Calculated properties

According to MACE-MPA-0 (machine-learned potential), Zr3Ta2C5 (C2/m, #12) has a mean atomic volume of 12.2 Å3/atom.

At the MACE-MPA-0 (machine-learned potential) level, YNi2In (P63/mmc) shows a mean atomic volume of 18.3 Å3/atom.

At the DFT-r2SCAN level, Ba3Al2Ge2 (Immm, #71) shows a mean atomic volume of 32.0 Å3/atom.

According to DFT-HSE06, tetragonal double perovskite Cs2AgAuCl6 has a mean atomic volume of 32.0 Å3/atom. In experiments on it, the volume is 29.98 Å³/atom (diffraction).

According to DFT-r2SCAN, VAuNi4 (F-43m, #216) has a mean atomic volume of 11.9 Å3/atom.

At the PET-OMat-S (machine-learned potential) level, Ag4Cu (C2/c) shows a mean atomic volume of 16.7 Å3/atom.

According to DFT-PBEsol, Sc6Te3S2 (C2, #5) has a mean atomic volume of 22.6 Å3/atom.

According to PET-MAD-S 1.6 (machine-learned potential), ScInGaAlN4 (Pm) has a mean atomic volume of 12.9 Å3/atom.

According to DFT-PBEsol, CoNi (P-6m2, #187) has a mean atomic volume of 10.4 Å3/atom.

According to MACE-MPA-0 (machine-learned potential), SrYAu2Al2 (Pmn21) has a mean atomic volume of 22.5 Å3/atom.

According to DFT-PBEsol, TiCoNiAl5 (I4mm, #107) has a mean atomic volume of 13.5 Å3/atom.

According to DFT-PBEsol, Ir5Rh4 (I4/mmm, #139) has a mean atomic volume of 13.8 Å3/atom.